DFT results

Task: estimate the MACE-MPA-0 (machine-learned potential) result for Ag7AuCd2Sb in Cm.
Answer: volume 19.2 Å^3/atom

Task: estimate the BEEF-vdW result for MoSi2W3 in Fmm2 (+2% strain along the [100] axis, no transverse cell relaxation).
Answer: average DOS within approximately ±0.2 eV of the Fermi level 0.660 states/eV per atom, strain-induced change in total energy 7.130 meV atom⁻¹ and stress along the uniaxial loading direction (positive for tension) 7.691 GPa

Q: What does PBEsol+SOC give for Ag2Cr3NbS8 in R-3m (up-up-down spin configuration)?
A: The largest single-site spin moment (m_max) is 2.740 μB, the maximum on-site orbital magnetic moment (absolute value) is 0.030 μB and the total energy with respect to the solution started from parallel spins is 21.54 meV per Cr atom.

Q: What does PBEsol give for Hg3S5Zn2 in R3m?
A: The volume is 22.9 Å^3/atom.

Q: What does HSE06+D3 give for C22H16N2 in P21/c (at 0.5 GPa)?
A: The calculated band gap E_g is 2.68 eV.

Task: estimate the r2SCAN+D3(BJ) result for Al2GaTe3 in C2/m.
Answer: calculated band gap E_g 1.63 eV

Task: estimate the BLYP result for Mg5Sr in P6/mmm.
Answer: volume 28.3 Å^3/atom

Q: What does PBEsol give for CrPt2Cd in P4/mmm (+2.4% uniaxial strain along [110])?
A: The average DOS within approximately ±0.4 eV of the Fermi level is 0.721 states/eV per atom, the largest single-site spin moment (m_max) is 2.146 μB, the strain-induced change in total energy is 4.895 meV atom⁻¹ and the stress along the uniaxial loading direction (positive for tension) is 4.312 GPa.

Task: estimate the HSE06 result for NaInAsH in P63mc.
Answer: volume 21.5 Å^3/atom

Task: estimate the PBEsol+U result for Ag2BaO8Sr in P1 (same cell size and shape as BaSrCu2O8).
Answer: calculated E_g^dir 0.826 eV

Q: What does r²SCAN give for Cu3GePd4 in I4/mmm ((001)-plane biaxial strain: +2.4%)?
A: The length of lattice vector a is 4.427 angstrom, the cell length c is 11.26 angstrom, the D_calc is 10.37 g/cm3, the average nearest-neighbour interatomic distance is 2.612 angstrom, the d_min(Ge–first shell) is 2.617 angstrom and the longest Ge bond length in the first coordination shell is 3.130 angstrom.

Task: estimate the r2SCAN+SOC result for Ag3Cu3In2Sn2 in Pm.
Answer: formation enthalpy 0.08 eV per atom

Task: estimate the SevenNet-0 (machine-learned potential) result for AgCuNa2Te2 in P-6m2.
Answer: stiffness matrix element C44 5.38 GPa, Poisson's ratio (Hill) 0.362, polycrystalline longitudinal elastic wave velocity v_l 3.073 km/s, S-wave velocity of the polycrystalline material 1.430 km/s and Θ_D (elastic) 160.9 K

Task: estimate the GFN1-xTB (tight binding) result for PdPt3Se8 in R-3 ((0001)-plane biaxial strain: +1.6%).
Answer: calculated band gap E_g 0.00 eV

Task: estimate the BLYP result for CrRh4 in I4/m ((001)-plane biaxial strain: -3%).
Answer: magnetic moment per atom 0.32 μ_B/atom

Task: estimate the r2SCAN-L result for NZr in P6_3/mmc.
Answer: average DOS within approximately ±0.2 eV of the Fermi level 0.227 states/eV per atom

Task: estimate the MACE-MPA-0 (machine-learned potential) result for LaCuO3 in R-3c (-0.5% biaxial strain in the (0001) plane).
Answer: volume 11.8 Å^3/atom
When unstrained LaCuO3 (R-3c) is measured, the volume is 11.54 Å³/atom (diffraction).

Q: What does WC give for K3Ag3As2 in R-3m?
A: The calculated E_g^dir is 1.076 eV.

Task: estimate the r2SCAN-L result for C3Ta2Ti2W2 in C2/m (remark: doubtful: it includes the strain energy of another functional's geometry).
Answer: formation enthalpy -0.56 eV per atom

Task: estimate the MACE-MPA-0 (machine-learned potential) result for monoclinic LaO4Ta.
Answer: relative energy vs. the Pbca polymorph -25.13 meV atom⁻¹

Task: estimate the HSEsol result for stibivanite (Sb2VO5) in C2/c (spins ferromagnetic).
Answer: magnetic moment per atom 0.12 μ_B/atom

Q: What does HSE06 give for BiBr2SbSr4 in P2_1/m?
A: The calculated E_g^dir is 1.342 eV.

Task: estimate the rev-vdW-DF2 result for HfS8TiZr2 in P-3m1.
Answer: formation enthalpy -1.64 eV per atom

Task: estimate the HISS result for AuCu4In3Ni4 in P3m1 (at 3 gigapascals).
Answer: volume 13.6 Å^3/atom